Computed values

compound, symmetry, case, method, net magnetization [μB per atom], expt.
USSe, Pnma, uniaxially strained by +1.5% along [100], PBEsol+SOC, 0.52, "USSe (Pnma): net moment = 0.363 μB/atom (at 2 K, by SQUID magnetometry, on a single crystal)"